Task: estimate the PET-OMAD-S (machine-learned potential) result for NiPd3Si8 (Pm-3m).
Answer: bulk modulus 134 GPa

Task: estimate the SCAN+rVV10 result for AlPSi (R3m).
Answer: volume 20.3 Å³ per atom

Q: What does DFT-PBEsol give for As4Be2SiSn (I-4) (+0.8% biaxial strain in the (110) plane)?
A: The energy relative to the unstrained cell is 1.325 meV/atom and the mean in-plane stress, positive in tension is 1.296 GPa.

Q: What does EAM (force field) give for WCo3Al2 (P4/mmm) (+1.5% biaxial strain in the (001) plane, other dimensions held) (remark: doubtful: it relaxed to a cell whose proportions differ from the given one's by over 8%)?
A: The lowest optical phonon at the zone centre (negative if imaginary) is 83.82 cm⁻¹.

Q: What does DFT-HSE06 give for In2SSn (R-3m) (remark: without LO-TO splitting)?
A: The highest zone-center phonon is 127 cm⁻¹.

Task: estimate the PBEsol+D3(BJ) result for LiAg2SbS4 (I-4) (-1% uniaxial strain along [110]).
Answer: calculated smallest direct gap 0.845 eV

Q: What does HSE03 give for Heusler Co2FeGa (+2.4% biaxial strain in the (001) plane)?
A: The calculated band gap is 0.00 eV.
Experiment gives unstrained Co2FeGa (Fm-3m) a band gap of 0 eV (metallic, no gap).

Task: estimate the DFT-r2SCAN result for LaAgCdSb2 (P3m1) (at 1 GPa).
Answer: volume 28.3 Å³ per atom

Task: estimate the DFT-HSE06 result for Hf3Pd2Zr (P4mm).
Answer: density of states within about 0.4 eV of the Fermi level 0.545 states/eV per atom

Task: estimate the DFT-PBEsol result for CdHfN2 (R-3m) (-1.6% biaxial strain in the (0001) plane).
Answer: lowest optical phonon at the zone centre (negative if imaginary) 63.35 cm⁻¹, mean electronic relative permittivity 9.576, long-wavelength refractive index (mean over directions) 3.094 and birefringence (extraordinary less ordinary index) -0.171

Q: What does AM05 give for GeRu2 (Immm)?
A: The formation energy is 0.06 eV per atom.

Q: What does DFT-r2SCAN give for AgZn2GaTe4 (I-42m)?
A: The volume is 29.6 Å³ per atom.

Q: What does DFT-r2SCAN give for CuPt3 (P4/mmm)?
A: The density of states within about 0.4 eV of the Fermi level is 1.170 states/eV per atom.

Q: What does DFT-r2SCAN give for Ca4Se5Sr2Te (C2)?
A: The mean distance from Te to its 6 nearest neighbours is 3.155 Å and the mean distance from Se to its 6 nearest neighbours is 3.048 Å.

Q: What does CHGNet 0.3.0 (machine-learned potential) give for Sc2GaN3 (P-3m1) (-0.5% biaxial strain in the (0001) plane)?
A: The energy relative to the unstrained cell is 0.445 meV/atom and the mean in-plane stress, positive in tension is -1.326 GPa.

Task: estimate the DFT-HSE06 result for Cu3Au-type Ni3Pt (-2% biaxial strain in the (110) plane).
Answer: calculated band gap 0.00 eV

Q: What does DFT-PBEsol give for Rb2SeCl4IBr (I4mm) (+2.25% shear strain between [100] and [001]) (remark: without LO-TO splitting)?
A: The highest zone-center phonon is 264 cm⁻¹.

Q: What does PET-OMat-S (machine-learned potential) give for Hg3MgTe5Zn (R3m) (at 6 GPa)?
A: The volume is 30.8 Å³ per atom.

Q: What does DFT-HSE06 give for CoV (Pm-3m)?
A: The magnetic moment is 1.00 μB per atom.

Q: What does mBEEF give for O12Pb3Sr4Zr (P-1)?
A: The calculated band gap is 1.58 eV.

Q: What does MACE-MPA-0 (machine-learned potential) give for Ga5In3Sb8 (P3m1)?
A: The shear modulus (Hill average) is 22.60 GPa, the Young's modulus (Hill average) is 58.15 GPa, the elastic constant C11 is 76.24 GPa, the elastic constant C12 is 33.92 GPa, the elastic constant C13 is 24.71 GPa and the elastic constant C33 is 89.76 GPa.

Q: What does r2SCAN0 give for BiBr3Cl3HgNa (P1)?
A: The calculated band gap is 4.89 eV.

Task: estimate the DFT-r2SCAN result for cubic TiS2 (Fd-3m) (-2.25% biaxial strain in the (110) plane, other dimensions held).
Answer: mean distance to the nearest neighbour 2.406 Å, shortest distance from Ti to its first shell of neighbours 2.404 Å and longest distance from Ti to its first shell of neighbours 2.418 Å

Q: What does DFT-PBEsol give for In4NiPd (P4/mmm)?
A: The highest zone-centre vibration of the computed cell is 188.4 cm⁻¹ and the energy of mixing from PdIn2 and NiIn2 in the Fm-3m structure is 2.311 meV/atom.